Computed values

* Cd₅MgTe₆ (C222): RS-DDH calculated band gap 1.82 eV
* ordered Ba₀.₂₅Ca₀.₂₅Sr₀.₅Au₂ (C2/m): HSE calculated band gap 0.00 eV
* zincblende magnesium selenide, at 1.5 gigapascals: HSE calculated band gap 3.79 eV [measured: MgSe (zincblende, F-43m) at ambient pressure: band gap 4.0 eV]
* famatinite-type In₀.₇₅Ga₀.₂₅As (I4̄2m): TM (remark: doubtful: the gap is so narrow that the bands may be crossed or inverted) calculated band gap 0.08 eV [measured: In0.75Ga0.25As (alloy, F-43m): band gap 0.57 eV (13 K, photoluminescence)]
* brookite titanium dioxide (Pbca): LDA calculated band gap 2.23 eV [measured: band gap 3.0 eV (brookite)]
* Zn₂HgS₃ (R3m): LDA calculated band gap 0.46 eV
* KAgC2 (P4/mmm), -1.5% biaxial strain in the (110) plane: HSE calculated band gap 3.34 eV
* InSc₃ (P6₃/mmc), fixed Ti₃In cell: LDA (VWN) calculated band gap 0.00 eV